DFT results

B6AlSb7 in Cm, uniaxial strain ∥ [100]: +2.4%, transverse dimensions constant | GGA-PBE | calculated band gap 0.18 eV
ScNb3Al12 in P4mm | r²SCAN | calculated band gap 0.00 eV
SrPbTi2O6 in P4/mmm, +2% (001) biaxial strain | GGA-PBE | calculated band gap 1.82 eV [measured: Pb0.5Sr0.5TiO3 (alloy): optical gap 3.55 eV (film)]
Ga3P2As in P3m1 | GW (G0W0@PBE) | calculated band gap 1.81 eV
GaAlO3 in R32, R32 order with 12% unlike pairs | HSE06@PBE | calculated band gap 5.78 eV [measured: GaAlO3 (alloy, R-3c): band gap 6.45 eV (film, XPS energy-loss onset)]
KNaH4N2 in Pm, at 3 GPa | GW (G0W0@PBEsol) | calculated band gap 4.50 eV
MoSeTe in P-6m2, 0% unlike-species pairs, P-6m2 ordering | DFT-LDA | calculated band gap 0.59 eV
GeSi5N8 in I-4 | HSE | calculated band gap 5.21 eV
NbC in P63/mmc, on the lattice of NbN | LAK | calculated band gap 0.00 eV [measured: unstrained NbC (Fm-3m): band gap 0 eV (a metal, no gap)]
AgTaO3 in R-3c, +1.5% uniaxial strain along [0001] | HSE | calculated band gap 3.13 eV
Ge2Si5C5 in Cm, P = 8 GPa | DFT-LDA | calculated band gap 0.00 eV
α-tin selenide, -1.6% (100) biaxial strain | GGA-PBE | calculated band gap 0.35 eV [measured: unstrained SnSe (Pnma): band gap 0.86 eV (300 K, indirect)]
GaAl3N4 in Cm | GGA-PBEsol | calculated band gap 3.46 eV [measured: Al0.75Ga0.25N (alloy, wurtzite, P63mc): band gap 5.25 eV (film, 300 K, deep-UV photoluminescence)]
YGa2N3 in Cmcm, on the lattice of YSc2N3 | r²SCAN (remark: doubtful: the gap is so narrow that the bands may be crossed or inverted) | calculated band gap 0.12 eV
2H-tungsten diselenide | GW (G0W0@PBE) (remark: doubtful) | calculated band gap 1.36 eV [measured: band gap 1.2 eV (2H, bulk, indirect)]
MgCdZn2O4 in Amm2, -1.6% uniaxial strain parallel to [010] | HSE06@PBE | calculated band gap 2.29 eV